Calculated properties

We ran r2SCAN on Rb2PbSb2 in Ibam and found that its θ_D from elastic constants is 98.59 K.
When MgCd5S6 in C222 is calculated with PBEsol, the orientationally averaged effective hole mass (harmonic average) is 0.351 m_0, the G_VRH is 17.50 GPa, the Hill-averaged Young's modulus is 47.93 GPa, the isotropic Poisson ratio (VRH) is 0.369 and the polycrystalline longitudinal elastic wave velocity v_l is 4.372 km s⁻¹.
When V8Ta in I4/mmm (-0.75% biaxial strain in the (001) plane) is calculated with MACE-MPA-0 (machine-learned potential), the mean atomic volume is 14 A^3/atom.
When C8H7SbTe2 in P21 (-1% biaxial strain in the (001) plane) is calculated with rVV10, the mean atomic volume is 14 A^3/atom.
We ran PBEsol on Sr3CaAu6Ag2 in F222 and found that its mean atomic volume is 24 A^3/atom.
We ran rev-vdW-DF2 on InGaS2 in P3m1 (on the lattice of InGaSe2) and found that its calculated E_gap is 0.4 eV.
When TaW4Cr4 in I4/mmm (at 3 GPa) is calculated with r2SCAN+rVV10, the density of states within about 0.2 eV of the Fermi energy is 0.491 states/eV per atom.
When RbTaF6 in R-3m is calculated with PET-MAD-S 1.6 (machine-learned potential) (remark: without LO-TO splitting), the highest optical phonon frequency at Γ is 687 cm^-1.
When LiY2Cu2 in P4/mbm (at 8 GPa) is calculated with PBEsol, the mean atomic volume is 18 A^3/atom.
When Ta2CdBr6 in C2/m is calculated with SOGGA (remark: doubtful: it includes the strain energy of another functional's geometry), the heat of formation is -0.8 eV/atom.
When Sr2AlNbO6 in Fm-3m (+0.75% biaxial strain in the (111) plane) is calculated with r2SCAN+rVV10 (remark: doubtful: the result may have an error that comes from the set-up or the analysis), the electron effective mass is 0.96 m_0.
We ran r2SCAN+rVV10 on NiPd5Si3 in I-4m2 (-1.5% uniaxial strain along [100]) and found that its mean atomic volume is 15 A^3/atom.
We ran PBEsol on Al5GaAs5Se in P1 and found that its density of states within about 0.4 eV of the Fermi energy is 0.327 states/eV per atom.
When CdI2-type NiO2 is calculated with PBEsol+DMFT, the largest long-lived d-shell local moment in the paramagnetic state is 0.025 Bohr magnetons and the largest equal-time local magnetic moment of any d shell is 1.196 Bohr magnetons.
We ran MS-PBEl on TaS2 in R-3m (+2% uniaxial strain along [0001], other dimensions held) and found that its density of states within about 0.2 eV of the Fermi energy is 0.498 states/eV per atom.
When Ca3SiN3 in R-3 is calculated with HSE06, the density ρ is 2.933 g/cm³, the average distance from each atom to its closest neighbor is 2.042 Å, the lattice parameter a is 9.057 Å, the c-axis lattice parameter is 9.102 Å and the ⟨d_NN⟩ (Ca site, 5-fold coordination) is 2.491 Å.
When a sheet of SnGeS3 is calculated with r2SCAN, the ionisation energy is 6.0 eV.
When In2Al5As4Sb3 in R3m (+1.5% uniaxial strain along [0001], other dimensions held) is calculated with SOGGA, the strain energy is 2.070 meV atom⁻¹ and the uniaxial tensile stress (negative in compression) is 1.660 GPa.
When MgIn2HfO6 in R-3 is calculated with PBEsol, the electron effective mass is 0.32 m_0.
When W2GaC in P63/mmc (on the lattice of Cr2GaC) is calculated with PBEsol, the C33 is 684.6 GPa, the C44 is 323.9 GPa, the isotropic Poisson ratio (VRH) is 0.391, the polycrystalline longitudinal elastic wave velocity v_l is 5.392 km s⁻¹, the transverse sound velocity v_t of the polycrystalline aggregate is 2.281 km s⁻¹ and the θ_D from elastic constants is 348.1 K.
When MnFe5CoGe in P2/m (+3% biaxial strain in the (100) plane) is calculated with PBEsol, the magnetic moment is 1.8 Bohr magnetons per atom.
We ran r2SCAN on Rb2FeBr5 in I4mm (remark: not the ground state) and found that its density ρ is 3.552 g/cm³, its average distance from each atom to its closest neighbor is 2.748 Å, its lattice parameter a is 7.814 Å, its c-axis lattice parameter is 9.589 Å and its ⟨d_NN⟩ (Fe site, 5-fold coordination) is 2.474 Å.
We ran sX-LDA on CoSnTe in P21/c (on the lattice of RhSnTe) and found that its median of the optical transition energies is 1.460 eV.
When Cs2SnF2Br2Cl2 in Fmmm is calculated with r2SCAN, the calculated lowest direct band-gap energy E_dir is 3.223 eV.
We ran MACE-MPA-0+D3(BJ) (machine-learned potential) on ferruccite (NaBF4) (-1.2% uniaxial strain along [001]) and found that its strain energy is 0.339 meV atom⁻¹ and its uniaxial tensile stress (negative in compression) is -0.773 GPa.
When Cs2NiBrCl5 in I4mm (+2.4% biaxial strain in the (001) plane) is calculated with r2SCAN (remark: doubtful), the electron effective mass is 1.10 m_0.
When C10H10Br4 in P21/c (at 4 GPa) is calculated with HSE06+D3(BJ), the calculated lowest direct band-gap energy E_dir is 3.706 eV.
We ran r2SCAN on Ti6Si2BC in C2/m (+2% biaxial strain in the (001) plane, other dimensions held) and found that its density of states within about 0.2 eV of the Fermi energy is 0.635 states/eV per atom, its strain energy is 11.61 meV atom⁻¹ and its average in-plane stress (σ_xx + σ_yy)/2 (tensile > 0) is 6.545 GPa.
We ran HSE06 on ilmenite-type MgGeO3 in R-3 (+0.5% uniaxial strain along [0001]) and found that its calculated E_gap is 6.0 eV. Experiment gives unstrained MgGeO3 (Pbca) an optical gap of 5.68 eV (polycrystal, 295 K, diffuse reflectance).
When RuNi3Al4 in P4/mmm is calculated with BLYP, the density of states within about 0.2 eV of the Fermi energy is 0.456 states/eV per atom.
When CaHgGe in P63/mmc is calculated with r2SCAN+D3(BJ), the density of states within about 0.2 eV of the Fermi energy is 0.138 states/eV per atom.
We ran optB86b-vdW on C18H10Cl2N2O4 in P21/c (remark: doubtful: it includes the strain energy of another functional's geometry) and found that its heat of formation is -0.2 eV/atom.